Calculated properties

With r²SCAN+D3(BJ), we obtain for In2SMoO8 (Cmmm, no. 65) a calculated Eg^dir of 0.759 eV.
Calculations on Ca2BaP2 (P-3m1, no. 164) with DFT (LDA) yield a calculated VBM–CBM gap of 1.27 eV.
Calculations on Ga2Li2SeS3 (C2, no. 5) with DFT-HSE06 yield a calculated VBM–CBM gap of 3.91 eV.
With DFT-r2SCAN, we obtain for SnTlAgCl3F3 (P1, no. 1) an effective mass of electrons of 1.18 m0.
With B1WC, we obtain for MoO3 (P63) a calculated Eg^dir of 3.904 eV. When MoO3 (orthorhombic alpha-MoO3, Pnma) is measured, the smallest direct gap is 3.2 eV (nanostructure, diffuse reflectance spectroscopy).
Calculations on Ca2Ir3Si (R-3m) with PET-MAD-S 1.6 (machine-learned potential) yield an average volume per atom of 17.2 Å^3/atom.
With MACE-MPA-0 (machine-learned potential), we obtain for NiPtCoMn (Pmmm, no. 47) (biaxially strained by +1.5% in the (001) plane, cell otherwise fixed) a lowest zone-center optical phonon frequency (negative if imaginary) of 136.3 1/cm.
Calculations on BiCuTe (Pmn2_1, no. 31) with DFT-r2SCAN (remark: doubtful) yield a near-Fermi-level density of states (DOS, window half-width ≈ 0.2 eV) of 0.302 states/eV per atom.
Calculations on V3WN4 (Cmm2, no. 35) with DFT-PBEsol (remark: without LO-TO splitting) yield a highest optical phonon frequency at Γ of 685 1/cm.
Calculations on GaPO4 (I-4, no. 82) (+1.5% uniaxial strain parallel to [110]) with PBEsol+D3 yield a strain energy of 0.236 meV atom⁻¹ and a stress along the uniaxial loading direction (positive for tension) of 0.381 GPa.
With DFT-PBEsol, we obtain for Sn2Cu2Zr (I4/mmm, no. 139) a near-Fermi-level density of states (DOS, window half-width ≈ 0.2 eV) of 0.404 states/eV per atom, a Voigt–Reuss–Hill shear modulus of 12.69 GPa, a polycrystalline Young's modulus (Hill) of 36.63 GPa, an elastic tensor component C11 of 116.1 GPa, an elastic tensor component C12 of 108.2 GPa and an elastic tensor component C13 of 95.35 GPa.
Calculations on Li7Sb (P-6m2, no. 187) with DFT-HSE06 yield a near-Fermi-level density of states (DOS, window half-width ≈ 0.2 eV) of 0.212 states/eV per atom.
Calculations on BiAuKRb (Ama2, no. 40) with DD-r²SCANH yield a calculated Eg^dir of 1.828 eV.
With DFT-r2SCAN, we obtain for MoIr2Cu (P4/mmm) a calculated density of 16.25 g/cm³, a nearest-neighbor distance averaged over all atoms of 2.651 Å, a lattice parameter a of 2.776 Å, a c-axis length of 7.214 Å and an average Mo-site bond length (12 nearest neighbors) of 2.722 Å.
Calculations on Ta3Si4 (I4/mmm, no. 139) with r²SCAN+rVV10+SOC yield a ΔEf of -0.36 eV per atom.
With r²SCANh, we obtain for Mg2Ca2AsS2Cl (Imm2, no. 44) a calculated VBM–CBM gap of 2.88 eV.